Simulation summary

Formula & Symmetry & System & observed & Theory & Remark & Result \\
\hline
anatase titanium(IV) oxide & I4$_{1}$/amd & +1.6% biaxial strain in the (100) plane & unstrained TiO2 (I41/amd): volume = 11.36 Å³/atom (diffraction) & Buckingham (force field) & - & volume 11.6 Å³ per atom \\
HfTaC & P3m1 & on the lattice of TiTaC & - & DFT-PBE & - & density of states within about 0.2 eV of the Fermi level 0.804 states/eV per atom; mean Fermi velocity 3.314 10⁵ m/s \\
RbPb$_{2}$I$_{5}$ & I4/mcm & - & - & PBE0@PBE & - & calculated band gap 3.37 eV \\
ordered Hf$_{0.5}$Zr$_{0.5}$O$_{2}$ & P$\bar{4}$m2 & +1.12% shear strain between [110] and [001] & - & GLLB-SC & - & calculated band gap 7.40 eV \\
Co3Ag2Cu & P3m1 & -1.6% biaxial strain in the (0001) plane & - & DFT-PBE & - & net moment 0.81 μB per atom \\
ordered Hg$_{0.4}$Zn$_{0.6}$Se$_{0.2}$Te$_{0.8}$ & Imm2 & - & - & PET-MAD-S 1.6 (machine-learned potential) & - & energy of formation -0.46 eV per atom \\
cubic tantalum(III) nitride & - & - & band gap = 0 eV (NaCl type, a metal, no gap) & optB86b-vdW & - & calculated band gap 0.00 eV \\
β-quartz silicon(IV) oxide & - & - & volume = 13.23 Å³/atom (diffraction) & DFT-PBEsol & - & volume 13.9 Å³ per atom \\
MoSeTe & - & sheet, +1.5% biaxial strain in its plane & - & DFT-PBEsol & doubtful & ionization potential 5.01 eV \\
Sn2GeSiO8 & Pmmm & -0.8% uniaxial strain along [100] & - & DFT-PBE & - & longest distance from Si to its first shell of neighbours 1.974 Å; mean transverse strain 0.304 % \\
ordered CdSe$_{0.5}$Te$_{0.5}$ & C2/m & - & - & DFT (LDA) & - & density of states within about 0.2 eV of the Fermi level 0.261 states/eV per atom \\
ZnSnPAs & Pmm2 & - & - & DFT (r2SCAN) & - & volume 23.9 Å³ per atom \\
KTiOSe & Pmm2 & -0.75% biaxial strain in the (100) plane & - & DFT-PBEsol & - & density of states within about 0.2 eV of the Fermi level 0.516 states/eV per atom; mean Fermi velocity 1.915 10⁵ m/s; spin polarisation near the Fermi level 95.32 %; largest spin moment on one atom 0.568 μB; energy relative to the unstrained cell 0.954 meV/atom; mean in-plane stress, positive in tension -0.707 GPa \\
ZrGeSi$_{2}$O$_{8}$ & C2 & - & - & PBE0@PBE & - & calculated band gap 7.27 eV \\
lithium chloride & P6$_{3}$/mmc & - & LiCl (Fm-3m): volume = 17.00 Å³/atom (diffraction) & PET-OMAD-S+D3(BJ) (machine-learned potential) & - & volume 16.4 Å³ per atom \\
KLaTa$_{2}$O$_{6}$ & P4/mmm & on the lattice of KLaV2O6 & - & DFT-PBE & - & mean distance to the nearest neighbour 2.082 Å; mean distance from the Ta site to its 6 nearest neighbours 1.936 Å \\
AgCo$_{2}$Sn & Pmm2 & - & - & DFT-PBEsol & doubtful & density of states within about 0.2 eV of the Fermi level 1.315 states/eV per atom \\
ordered W$_{0.5}$Mo$_{0.5}$O$_{3}$ & P4/n & - & - & DFT-PBEsol & - & volume 13.4 Å³ per atom \\
ordered Sc$_{0.625}$Al$_{0.375}$N & R$\bar{3}$m & - & - & DFT (r2SCAN) & - & volume 10.3 Å³ per atom \\
Cd$_{3}$SeTe$_{2}$ & C2 & +1.5% biaxial strain in the (001) plane & - & DFT-PBEsol & - & longest distance from Te to its first shell of neighbours 2.842 Å; strain normal to the (001) plane -1.647 % \\
ZrTi$_{2}$O$_{6}$ & C2 & - & - & SevenNet-0 (machine-learned potential) & - & energy of formation -3.06 eV per atom \\
Pb5SnS4Se2 & P1 & +1% biaxial strain in the (001) plane, other dimensions held & - & AM05 & doubtful: the k-mesh, or the interpolation on it, may be too coarse & calculated smallest direct gap 0.168 eV \\
hafnium germanate & Cmmm & - & - & revPBE & - & mean electron mass 0.30 electron masses \\
ordered Hf$_{0.5}$Ti$_{0.5}$O$_{2}$ & P$\bar{4}$m2 & - & - & SevenNet-l3i5 (machine-learned potential) & - & volume 10.7 Å³ per atom \\